When TiSiO₄ (space group Cmmm, orthorhombic) (+1.6% uniaxial strain parallel to [100]) is calculated with DFT-PBE, the unit cell dimension a is 6.396 Å, the unit-cell edge length b is 6.369 Å, the c-axis lattice parameter is 2.788 Å, the calculated density is 4.092 g/cm³, the average nearest-neighbour interatomic distance is 1.848 Å and the min. Si–1NN distance is 1.812 Å.
When CaCo₂Zn₉ (space group P6/mmm, hexagonal) (biaxial ε∥ = -2.4%, (0001) plane) is calculated with DFT-PBEsol, the unit cell dimension a is 8.134 Å, the c-axis lattice parameter is 3.040 Å, the calculated density is 7.115 g/cm³, the average nearest-neighbour interatomic distance is 2.486 Å, the min. Zn–1NN distance is 2.348 Å and the distance from zinc to the furthest atom in its first coordination sphere is 3.099 Å.
When LaScTa₂O₈ (space group Cm, monoclinic) (biaxial ε∥ = +1.5%, (001) plane) is calculated with DFT-PBEsol, the unit cell dimension a is 15.18 Å, the unit-cell edge length b is 3.947 Å, the c-axis lattice parameter is 5.454 Å, the calculated density is 6.870 g/cm³, the average nearest-neighbour interatomic distance is 1.985 Å and the min. Ta–1NN distance is 1.832 Å.
We ran r²SCAN+D3(BJ) on In₃GaSe₂S₂ (space group R3m, rhombohedral) (biaxial ε∥ = +1.6%, (0001) plane) and found that its unit cell dimension a is 3.931 Å, its c-axis lattice parameter is 48.69 Å, its calculated density is 4.864 g/cm³, its average nearest-neighbour interatomic distance is 2.556 Å, its min. Ga–1NN distance is 2.446 Å and its distance from gallium to the furthest atom in its first coordination sphere is 2.622 Å.
When W₃Ge₂Si₄ (space group I4/mmm, tetragonal) is calculated with DFT-PBEsol, the unit cell dimension a is 3.239 Å, the c-axis lattice parameter is 23.83 Å, the calculated density is 10.75 g/cm³, the average nearest-neighbour interatomic distance is 2.605 Å, the min. Ge–1NN distance is 2.655 Å and the distance from germanium to the furthest atom in its first coordination sphere is 2.687 Å.
When Ga2TeSe (space group P-6m2) is calculated with PBE+D3(BJ), the unit cell dimension a is 3.935 Å, the c-axis lattice parameter is 16.28 Å, the calculated density is 5.263 g/cm³, the average nearest-neighbour interatomic distance is 2.517 Å, the min. Ga–1NN distance is 2.439 Å and the distance from gallium to the furthest atom in its first coordination sphere is 2.641 Å.
When Si3Ge2Sn (space group Imm2) is calculated with DFT-PBEsol, the unit cell dimension a is 4.030 Å, the unit-cell edge length b is 4.030 Å, the c-axis lattice parameter is 17.11 Å, the calculated density is 4.162 g/cm³, the average nearest-neighbour interatomic distance is 2.435 Å and the min. Si–1NN distance is 2.390 Å.
We ran DFT-PBEsol on In₂CuSn (space group Pm, monoclinic) and found that its unit cell dimension a is 3.166 Å, its unit-cell edge length b is 3.166 Å, its c-axis lattice parameter is 8.604 Å, its calculated density is 7.931 g/cm³, its average nearest-neighbour interatomic distance is 2.906 Å and its β (conventional cell) is 90.04 degrees.
We ran DFT-PBE on Mg3ZnO4 (space group P4/mmm) (-3.6% uniaxial strain along [001]) and found that its unit cell dimension a is 3.057 Å, its c-axis lattice parameter is 8.230 Å, its calculated density is 4.368 g/cm³, its average nearest-neighbour interatomic distance is 2.050 Å, its min. O–1NN distance is 2.035 Å and its distance from oxygen to the furthest atom in its first coordination sphere is 2.162 Å.
When SbAsTa2O8 (space group P1) is calculated with DFT-r2SCAN, the unit cell dimension a is 5.194 Å, the unit-cell edge length b is 5.544 Å, the c-axis lattice parameter is 5.629 Å, the calculated density is 7.142 g/cm³, the average nearest-neighbour interatomic distance is 1.897 Å and the min. O–1NN distance is 1.813 Å.
When EuV₆Ge₆ (space group P6/mmm, hexagonal) is calculated with PBE+U, the unit cell dimension a is 5.293 Å and the c-axis lattice parameter is 8.524 Å.
When YRu2Si2 (space group I4/mmm) is calculated with DFT-PBEsol, the unit cell dimension a is 4.136 Å, the c-axis lattice parameter is 9.506 Å, the calculated density is 7.090 g/cm³, the average nearest-neighbour interatomic distance is 2.514 Å, the min. Si–1NN distance is 2.355 Å and the distance from silicon to the furthest atom in its first coordination sphere is 2.499 Å. When YRu2Si2 (I4/mmm) is measured, a = 4.158, c = 9.546 Å (ThCr2Si2-type body-centered tetragonal, quoted experimental structure).
When α-quartz SiO₂ (space group P3₁21, trigonal) (external pressure of 5 GPa) is calculated with DFT-PBE, the unit cell dimension a is 4.811 Å, the c-axis lattice parameter is 5.347 Å, the calculated density is 2.793 g/cm³, the average nearest-neighbour interatomic distance is 1.621 Å, the min. O–1NN distance is 1.621 Å and the distance from oxygen to the furthest atom in its first coordination sphere is 1.627 Å. As measured, SiO2 (α quartz, P3121) at ambient pressure has a = 4.9, c = 5.39 Å (298 K). As measured, SiO2 (α-quartz (low quartz), P3121) at ambient pressure has a density of 2.65 g/cm³.
When TiAl₃ (space group Cmmm, orthorhombic) is calculated with DFT-r2SCAN, the unit cell dimension a is 5.466 Å, the unit-cell edge length b is 8.263 Å, the c-axis lattice parameter is 2.824 Å, the calculated density is 3.354 g/cm³ and the average nearest-neighbour interatomic distance is 2.733 Å. In the lab, TiAl3 (I4/mmm) shows a density of 3.4 g/cm³.
When TaNbN₂ (space group Pm, monoclinic) (biaxial ε∥ = +2%, (001) plane) is calculated with DFT-PBE, the unit cell dimension a is 6.031 Å, the unit-cell edge length b is 2.949 Å, the c-axis lattice parameter is 7.747 Å, the calculated density is 11.13 g/cm³, the average nearest-neighbour interatomic distance is 2.243 Å and the min. Ta–1NN distance is 2.225 Å.
When Ag₂GaAlO₄ (space group C2/m, monoclinic) (external pressure of 20 GPa) is calculated with DFT-PBEsol, the unit cell dimension a is 11.40 Å, the unit-cell edge length b is 2.812 Å, the c-axis lattice parameter is 4.896 Å, the calculated density is 7.998 g/cm³, the average nearest-neighbour interatomic distance is 2.018 Å and the min. O–1NN distance is 1.880 Å.